Calculated properties

According to revTPSS, C14 ScFe2 in P63/mmc has a μ_spin(Sc) of 0.36 μB and a μ_spin(Fe) of 1.71 μB.

At the AFQMC level, calcite calcium carbonate in R-3c (on the r2SCAN structure) (remark: in a supercell of 10 atoms, carried to the infinite crystal by the RPA) shows a mean atomic volume of 12.2 Å^3/atom. Experiment gives it a volume of 12.27 Å³/atom (diffraction).

At the BLYP level, spinel FeCr2S4 in Fd-3m shows a magnetic moment of 0.29 μB/atom. As measured, it has a saturation moment per atom of 0.227 μB (spinel).

According to r²SCAN, coulsonite (FeV2O4) has a polycrystalline shear modulus G of 67.9 GPa, a polycrystalline elastic modulus E of 183 GPa, a ν (polycrystalline) of 0.348, a C11 of 285 GPa, a C12 of 159 GPa and a C13 of 159 GPa.

According to vdW-DF3-opt2, ruthenium oxide in Pa-3 has an a of 4.847 angstrom. In experiments on it, a = 4.859 Å (time-of-flight neutron powder diffraction).

At the BEEF-vdW, with its ensemble's spread level, osmium sesquisilicide in Pbcn shows an enthalpy of formation of -0.41 eV atom⁻¹. As measured, Os2Si3 (Pbcn) has a formation enthalpy of -49.5 kcal/mol (298 K).

At the HSE06+D3 level, ZrPt in Cmcm shows an enthalpy of formation of -1.23 eV atom⁻¹. In the lab, it shows a formation enthalpy of -190 kJ/mol, or -0.99 eV/atom.

According to r2SCAN+D4, Sm2Mn3Sb4S12 in C2/m (remark: in its own antiferromagnetic order; 4f moments left out) has a magnetic moment of 0.00 μB/atom.

According to HSE06+D3, cubic perovskite caesium lead chloride has a C33 of 60.1 GPa, a C44 of 5.4 GPa and a C66 of 5.4 GPa. In the lab, it shows a C44 of 5.04 GPa (by ultrasound).

According to optB88-vdW, LiGaO2 in Pna21 has a C33 of 160 GPa, a C44 of 48.6 GPa and a C66 of 50.5 GPa.

According to GGA-PBEsol, beta-plumbic oxide has a calculated electronic band gap of 0.00 eV. Experiment gives PbO2 (P42/mnm) an optical gap of 1.7 eV (β).

At the r2SCAN with independent particles and HSE06's gap, where absorption reaches 1 per μm level, Rb2In2(Te4O10)(TeO3)2 in P-1 (on the r2SCAN structure) (remark: by direct transitions alone, 0.13 eV above the indirect gap) shows a calculated optical band gap of 4.44 eV.

According to vdW-DF-cx, YNiAl2 in Cmcm has an a of 4.032 angstrom, a unit-cell parameter b of 10.164 angstrom and a unit-cell parameter c of 6.827 angstrom.

According to HSE, Cu3CdTi4O12 in Im-3 (on the r2SCAN+U structure) (remark: on the structure from r²SCAN+U, of the electrons alone, at long wavelengths) has an index of refraction (n) of 2.45 and a birefringence magnitude of 0.000.

According to PET-OMat, Reuss's bound at 300 K, on a structure that the potential relaxed and DFT didn't, AlB2-type TaB2 in P6/mmm has a compression modulus of 273 GPa. Experiment gives TaB2 (P6/mmm) a bulk modulus of 336.3 GPa (AlB2-type hexagonal, powder, equation of state from high-pressure X-ray diffraction).

At the MS2 level, phenakite (beryllium orthosilicate) shows a calculated electronic band gap of 6.42 eV. Experimentally, it has a band gap of 8.5 eV (single crystal, 300 K, estimate from VUV reflection and luminescence excitation spectra).

At the AM05 level, Mn2ZnAs2 in P-3m1 shows a mean atomic volume of 16.7 Å^3/atom. When it is measured, the volume is 19.13 Å³/atom (diffraction).

At the r2SCANh level, C14 HfAl2 in P63/mmc shows a mean atomic volume of 17.1 Å^3/atom.

At the r2SCAN+rVV10 level, Ti2InC MAX phase shows an a of 3.124 angstrom and a unit-cell parameter c of 14.088 angstrom. When Ti2InC (P63/mmc) is measured, a = 3.133, c = 14.1 Å (211 MAX phase, hexagonal, powder, 300 K, synchrotron XRD).

At the rVV10 level, cubic niobium stannide shows a C33 of 225 GPa, a C44 of 25.1 GPa and a C66 of 25.1 GPa. Experiment gives it a C44 of 40.8 GPa (300 K).

According to AM05, K3NaSn3Se8 in P4/nbm has an a of 8.273 angstrom and a unit-cell parameter c of 13.777 angstrom.

At the HSE06+D3 level, half-Heusler zirconium nickel stannide shows an a of 6.010 angstrom. As measured, it has a = 6.113 Å (MgAgAs type, X-ray powder diffraction).

At the AM05 level, zinc blende gallium monoarsenide shows a mean atomic volume of 22.8 Å^3/atom. As measured, it has a volume of 22.59 Å³/atom (diffraction).

According to r2SCAN0, ytterbium(II) telluride in Fm-3m has an enthalpy of formation of -2.02 eV atom⁻¹.